DFT results

Q: What does EAM (force field) give for PdCo2Fe2Ni2 (space group Pm, No. 6)?
A: The isotropic shear modulus μ (Hill approximation) is 50.50 GPa, the Hill Young's modulus EH is 136.7 GPa, the maximum zone-centre phonon frequency ω_max of the modelled cell is 297.9 cm-1, the energy relative to the composition-weighted average of Ni2Fe2Co3 and Ni2Fe2Pd3 in their R3m forms is 11.86 meV per atom, the isotropic Poisson ratio (VRH) is 0.353 and the longitudinal acoustic velocity (polycrystalline average) is 4.939 km s⁻¹.

Q: What does HSE06 give for fluorine replacing oxygen (F(O)) in Pb3Zr5O (space group P63/mcm, No. 193) (1 of 4 replaced)?
A: The near-Fermi-level density of states (DOS, window half-width ≈ 0.4 eV) is 0.417 states/eV per atom.

Q: What does DD-RSH-CAM give for VScO4 (space group P2/c, No. 13)?
A: The calculated largest gap near EF is 4.529 eV and the calculated occupied-unoccupied gap is 4.529 eV.
In experiments on VScO4 (I41/amd), the optical gap is 3.49 eV (77 K, lowest band of the luminescence excitation spectrum).

Task: estimate the WC result for Ag2SrBaSb2Se6 (space group Pm, No. 6) (remark: doubtful: it includes the strain energy of another functional's geometry).
Answer: heat of formation -0.80 eV per atom

Q: What does GW (G0W0 from r2SCAN) give for a neutral S-on-Te antisite in ZrPtS3Te (space group P3m1) (24-atom cell)?
A: The calculated largest gap near EF is 0.883 eV and the calculated occupied-unoccupied gap is 0.883 eV.

Task: estimate the HSEsol+SOC result for the (110) surface of Rh2TaMg (space group P4/mmm, No. 123) (10.7-Å-thick slab).
Answer: near-Fermi-level density of states (DOS, window half-width ≈ 0.2 eV) 0.477 states/eV per atom

Task: estimate the PBEsol result for the (110) surface of InAu3Pd (space group Cmcm, No. 63) (8.0-Å-thick slab).
Answer: near-Fermi-level density of states (DOS, window half-width ≈ 0.2 eV) 0.402 states/eV per atom

Q: What does PBEsol give for the (110) surface of Ag3Pd5 (space group Fmmm, No. 69) (9.1-Å-thick slab)?
A: The WF is 5.14 eV.

Task: estimate the Stillinger-Weber (force field) result for ZnHg2Se3 (space group P3m1, No. 156).
Answer: atomic volume 26.2 Å3/atom

Task: estimate the PBEsol+DMFT result for Rh5Cr3 (space group Amm2, No. 38).
Answer: highest long-lived on-site d-electron moment in the paramagnetic (PM) phase 1.849 μB, max. d-shell μ_inst 2.783 μB and quasiparticle mass enhancement factor m*/mb 2.346

Q: What does AM05 give for platinum replacing rhodium (Pt(Rh)) in SnRhZr6 (space group Pm-3, No. 200) (1 of 4 replaced)?
A: The near-Fermi-level density of states (DOS, window half-width ≈ 0.4 eV) is 1.115 states/eV per atom.

Q: What does r2SCAN give for lead replacing bismuth (Pb(Bi)) in BiYO3 (space group C2/c, No. 15) (1 of 8 replaced)?
A: The ΔE_sub is 1.35 eV.